When Hg₇Si₁₂O₂₄ [P6/mmm] is calculated with HSE06, the computed minimum direct band gap is 1.90 eV, the computed band gap including spin-orbit coupling is 1.52 eV, the theoretical density is 3.89 g/cm^3 and the signed distance to the hull of all other phases (positive above) is 39 meV per atom.
We ran r²SCAN on Au₃Zn [I4/mmm] and found that its volume per atom is 16.7 Å3/atom. When Au3Zn (Cmce) is measured, the volume is 16.26 Å³/atom (diffraction).
We ran r²SCAN on Fe2Co5Si [Pbam] and found that its ΔHf is -0.17 eV/atom.
We ran PET-MAD corrected by r2SCAN, by classical dynamics on Ta₂C [P6₃mc] (temperature: 1600) and found that its mean linear thermal expansion coefficient from 300 to 1600 K by molecular dynamics with a DFT-corrected potential is 6.1 ppm/K.
We ran PBEsol+U+V (U and V by linear response) on BiRuO₅ [P1] (element: Ru) and found that its largest atomic magnetic moment from PBEsol+U+V is 0.50 μ_B.
We ran HSE06 on Y3InO5S [R3m] and found that its net magnetization is 0.00 μB per atom.
When Ca₂CuAsTe [P6₃/mmc] is calculated with r2SCAN+rVV10, the G is 40 GPa and the Young modulus is 98 GPa.
When the (114) surface of Rh₄GeB [Pnma] is calculated with r²SCAN, the WF is 5.03 eV.
We ran r²SCAN on Sc9Ti11Si12 [P-62m] and found that its volume per atom is 17.1 Å3/atom.
We ran r²SCAN on CuCdScS₃ [R3m] and found that its ΔHf is -1.21 eV/atom.
When the (100) surface of YScO3 [Pnma] is calculated with r²SCAN, the γ_surf is 1.50 J/m^2.
When ScAl [Cmcm] is calculated with r²SCAN, the mean E_vac for a set of vacancies is 1.88 eV.